Within PBEsol, alpha-gallium oxide (R-3c, #167) (pressure: 2 GPa) is found to have an average volume per atom of 9.6 Å³/atom. In the lab, Ga2O3 (C2/m) at ambient pressure shows a volume of 10.44 Å³/atom (273 K, diffraction). HfTaTi6Si8 (Pmm2) was studied in PBE, where its average volume per atom equals 15.2 Å³/atom. YFe4Al8 (I4/mmm) was studied in PBE, where its average volume per atom equals 14.6 Å³/atom. Within PBE, trigonal PbCd5Se6 (P3m1, #156) is found to have an average volume per atom of 31.4 Å³/atom. Within GFN1-xTB (tight binding), Ga3AlP4 (P3m1) (+2% uniaxial strain along [0001]) is found to have an average volume per atom of 22.5 Å³/atom. Within r²SCAN, monoclinic GaAlP2 (Cm, #8) (Cm chemical order, 50% hetero-pairs) is found to have an average volume per atom of 20.4 Å³/atom. Within PBEsol, Hg4S3Se (P3m1) is found to have an average volume per atom of 26.2 Å³/atom. Within r²SCAN, hexagonal CdIn2SnO6 (P-6m2, #187) is found to have an average volume per atom of 13.9 Å³/atom. Within PBEsol+D3, trigonal CdHgTe2 (P3m1, #156) is found to have an average volume per atom of 32.7 Å³/atom. Within r2SCAN+D4, orthorhombic AgCuAs2Te2 (Pmn21, #31) is found to have an average volume per atom of 26.4 Å³/atom. Within PBEsol, CdGeN2 (P3m1) is found to have an average volume per atom of 13.4 Å³/atom. In2PAs (P-4m2) (at 2 GPa) was studied in GFN1-xTB (tight binding), where its average volume per atom equals 26.4 Å³/atom.